SnGeSi4 (P-3m1), In-on-Sn substitution, 1 out of 6 by r2SCAN meta-GGA => lattice constant a 3.978 Å, unit-cell parameter c 19.87 Å, average bond length at the dopant site (4 nearest neighbors) 2.554 Å, relative change in mean atomic volume -0.204 %
Pd-Au-In compound Pd2Au3In3 (P31m), neutral antisite Au on the Pd sublattice, cell size N_atoms = 24 by r²SCAN+SOC => electronic density of states near the Fermi level (within about 0.4 eV) 0.241 states/eV per atom
W-Cr-Mn compound WCrMn4 (F-43m), Re-on-W substitution, 1 out of 4 by AM05 (remark: doubtful: it includes the strain energy of another functional's geometry) => energy of substitution -0.28 eV
BaSrNiF6 (barium strontium nickel fluoride) (P3m1) by SCAN+rVV10 => maximum atom-resolved spin moment 1.746 Bohr magnetons
lithium ozonide (LiO3) (Imm2), (0 1 0) facet, film thickness 12.4 Å by DFT-LDA (remark: doubtful: it includes the strain energy of another functional's geometry) => γ_surf 0.62 J m-2
Rh-Pt-Al compound RhPtAl2 (Cmmm), neutral antisite Rh on the Pt sublattice, cell size N_atoms = 32 by r2SCAN meta-GGA => average outward displacement of the defect's nearest neighbors -0.014 Å, largest host-atom relaxation distance 0.053 Å
Ca-Mg-In compound Ca4MgIn3 (R-3m), Ga-on-In substitution (14-fold site), 1 out of 12 by rMS-RPBEl => electronic density of states near the Fermi level (within about 0.4 eV) 0.485 states/eV per atom
Ba-Sr-In-Ga compound Ba4SrInGa5 (P-6m2), Si-on-Ga substitution (3-fold site), 1 out of 20 by SG4 (remark: doubtful: it includes the strain energy of another functional's geometry) => energy of substitution 0.14 eV
Mg-La-Sn compound MgLa2Sn8 (Cmmm), Ge-on-Sn substitution (site 2 of 3), 1 out of 24 by DFT (PBEsol) => lattice constant a 6.537 Å, b-axis lattice constant 6.548 Å, unit-cell parameter c 13.70 Å, average bond length at the dopant site (12 nearest neighbors) 3.303 Å, relative change in mean atomic volume -0.240 %
Zr4Zn2In5 (P2/m) by DFT (PBEsol) => formation energy -0.35 eV/atom
HfRuFeGa (F-43m), (110) surface, 4.3 Å film by PBEsol+DMFT => maximum long-time d-shell magnetic moment in the paramagnetic phase 1.801 Bohr magnetons, largest unscreened (instantaneous) d-shell local moment 2.289 Bohr magnetons, QP mass enhancement 3.161
In2B2PAs3(0 1 0) surface (Cm), film thickness 3.7 Å by DFT-LDA (remark: doubtful: it includes the strain energy of another functional's geometry) => γ_surf 0.38 J m-2
Sn2SbSe4 (Fdd2) by PET-OMAD-S (machine-learned potential) => formation energy -0.31 eV/atom
BaSnZnSb2 (barium tin zinc antimonide) (Cc), S-on-Sb substitution (8-fold site), 1 out of 12 by r2SCAN meta-GGA (remark: doubtful) => electronic density of states near the Fermi level (within about 0.4 eV) 0.185 states/eV per atom
TiPSe, (001) film, ~12 Å thick, indexed on the ordered crystal's axes by DFT (PBEsol) => lattice constant a 3.341 Å, b-axis lattice constant 4.817 Å, nearest-neighbor distance averaged over all atoms 2.492 Å, distance between the outermost atomic planes 10.97 Å
BC8 elemental silicon by HSE06 hybrid DFT => calculated widest DOS gap near the Fermi level EF 0.256 eV, calculated occupied-unoccupied gap 0.256 eV; vs lab value: band gap 0.03 eV (far-infrared transmission)
Nb2Rh (I4/mcm), (100) surface, 12.4 Å film by DFT (PBEsol) => work function φ 4.05 eV
TiRh2Ge (I4/mmm) by DFT (PBEsol) => atomic volume 13.9 Å^3/atom
Ru-Co-Cu-Al compound Ru2CoCu2Al5 (P4mm), Fe-on-Co substitution, 1 out of 4 by r²SCAN+rVV10 (remark: doubtful) => energy of substitution 0.65 eV
α-tungstic oxide (P4/ncc), Hf-on-W substitution, 1 out of 8 by HSE06 hybrid DFT (remark: doubtful: the moment doesn't fit the electron count, so bands are partly filled on this k-mesh) => calculated widest DOS gap near the Fermi level EF 1.105 eV, calculated occupied-unoccupied gap 0.000 eV, net spin magnetic moment per cell 0.999 Bohr magnetons, maximum atom-resolved spin moment 0.147 Bohr magnetons; vs lab value: undoped WO3 (P21/c): band gap 2.6 eV
Ca4Au3Sb (calcium gold antimonide) (I4/mmm) by r2SCAN meta-GGA (remark: doubtful) => electronic density of states near the Fermi level (within about 0.4 eV) 0.425 states/eV per atom
ZrTi3CrC5 (zirconium titanium chromium carbide) (R3m), neutral antisite Zr on the Cr sublattice, 40 atoms per supercell, pure elements as reference by SOGGA (remark: doubtful: it includes the strain energy of another functional's geometry) => defect formation enthalpy ΔHf -1.42 eV
Zr-Pd-Au compound Zr2PdAu3 (P4mm), Cd-on-Pd substitution, 1 out of 4 by HSE12s => electronic density of states near the Fermi level (within about 0.4 eV) 0.367 states/eV per atom
La-Y-Mg-Cd compound LaYMg2Cd4 (P4/mmm) by r2SCAN meta-GGA => B0 56 GPa